## Sc4Te4Se (C2/m)
MACE-MPA-0 (machine-learned potential) results
volume: 27 Å³/atom

## NaScSn2O6 (R3)
DFT-PBEsol results
volume: 12 Å³/atom

## BaSrBi4S12 (C2/m)
DFT-HSE06 results
volume: 29 Å³/atom

## Th₂N₂S (P-3m1, no. 164)
CHGNet 0.3.0 (machine-learned potential) results
volume: 20 Å³/atom

## HgAlBSnO6 (R3)
DFT-PBEsol results
volume: 12 Å³/atom

## Ba₃SiS₂O₃ (R3m, no. 160)
SevenNet-0+D3(BJ) (machine-learned potential) results
volume: 23 Å³/atom

## TlF (Pmmn, no. 59)
DFT-r2SCAN results
remark: doubtful: it relaxed to a cell whose proportions differ from the given one's by over 8%
volume: 23 Å³/atom
expt.: TlF (Pma2): volume = 20.52 Å³/atom (diffraction)

## Fe₅Ge (P-3m1, no. 164)
DFT-r2SCAN results
remark: doubtful
volume: 12 Å³/atom

## Y₂N (R-3m, no. 166)
MACE-MPA-0 (machine-learned potential) results
volume: 21 Å³/atom

## Li₃Ba₂TaN₄ (C2/c, no. 15)
DFT-r2SCAN results
volume: 15 Å³/atom

## MnCo₄Ni₈ (C2/m, no. 12)
DFT-PBEsol results
volume: 11 Å³/atom

## ZnSnSbBi (R3m, no. 160)
DFT-r2SCAN results
volume: 33 Å³/atom

## BaIr₂PdGa₄ (R-3m, no. 166)
DFT-PBEsol results
volume: 19 Å³/atom

## LaRuSn (C2/m, no. 12)
PET-OMAD-S (machine-learned potential) results
volume: 23 Å³/atom

## Nb₅Al (Cmmm, no. 65)
DFT-PBEsol results
volume: 17 Å³/atom

## SrNi2Mg3 (P6/mmm)
PET-OMat-S (machine-learned potential) results
volume: 21 Å³/atom